GGA-PBEsol run on AsMgSbSi in I212121 finished: V/N = 26 Å3/atom
r2SCAN-L run on RuCoPbO6 in P312, -2.25% uniaxial strain along [0001] finished: DOS within ~0.2 eV of EF = 0.347 states/eV per atom, spin polarization P close to the Fermi level = 68.57 %, highest spin magnetic moment among all atomic sites = 0.949 μ_B
HSE run on CN2Ti9Zn3 in P-3m1 finished: calculated energy band gap = 0.0 eV
HSE run on monoclinic copper germanium sulfide in Cc (remark: doubtful: it includes the strain energy of another functional's geometry) finished: relative energy vs. Imm2 ordering = -5.088 meV/atom
HSE run on Sc3RhGaAl2SnGe in Ima2 finished: DOS within ~0.4 eV of EF = 0.260 states/eV per atom
optB88-vdW run on Mo2Te6W in C2/m finished: DOS within ~0.2 eV of EF = 0.606 states/eV per atom
GGA-PBEsol run on fluorite-type silica (remark: without LO-TO splitting) finished: highest Γ-point phonon frequency = 608 cm⁻¹; vs observed: SiO2 (P42/mnm): highest zone-centre phonon = 966.2 cm⁻¹ (Raman)
EAM (force field) run on Cu9FeTi2 in P4/mmm finished: elastic modulus C44 = 61.50 GPa, νH = 0.356, longitudinal wave velocity of the polycrystalline aggregate = 3.280 km/s, S-wave velocity of the polycrystalline material = 1.553 km/s, θD from the mean sound velocity = 222.1 K
HSE run on Ag6Si in P4/mmm finished: calculated energy band gap = 0.0 eV
SevenNet-0 (machine-learned potential) run on Pt6Se in R-3m (remark: without LO-TO splitting) finished: highest Γ-point phonon frequency = 142 cm⁻¹
r²SCAN run on FeIr3Ta2 in Cmmm, fixed V2FeIr3 cell finished: θD from the mean sound velocity = 440.6 K
HSE run on AcLaSeTe3Tl2 in C2/m, +0.5% equibiaxial strain in (001) finished: calculated energy band gap = 1.8 eV
r2SCAN+rVV10 run on PtS4Sn in C2/m, fixed SnPtSe4 cell finished: bulk modulus B = 19 GPa
HSE run on Al3In4Sb7 in R3m, -1.5% equibiaxial strain in (0001) finished: cell parameter a = 4.446 Å, unit cell dimension c = 78.09 Å, ρ_calc = 5.189 g/cm³, mean nearest-neighbor separation = 2.725 Å, d_min(In–first shell) = 2.772 Å, longest In bond length in the first coordination shell = 2.830 Å
PBEsol+DMFT run on Mo3S2Se4 in P3m1 finished: calculated energy band gap = 0.4 eV
QSGW run on GeSiO4 in Cmmm finished: calculated energy band gap = 7.4 eV